DFT results

## Sn5Pb4Si in R3m
SevenNet-l3i5 (machine-learned potential) results
remark: doubtful: it relaxed to a cell whose proportions differ from the given one's by over 8%; without LO-TO splitting
maximum zone-center phonon frequency (no LO-TO splitting): 287 cm⁻¹

## CuPt-ordered InGaP2, ε_biax = -1.5% in the (0001) plane
GGA-PBEsol results
remark: without LO-TO splitting
maximum zone-center phonon frequency (no LO-TO splitting): 358 cm⁻¹
measured: unstrained InGaP2 (alloy, F-43m): highest zone-centre phonon 372 cm⁻¹ (infrared transmission)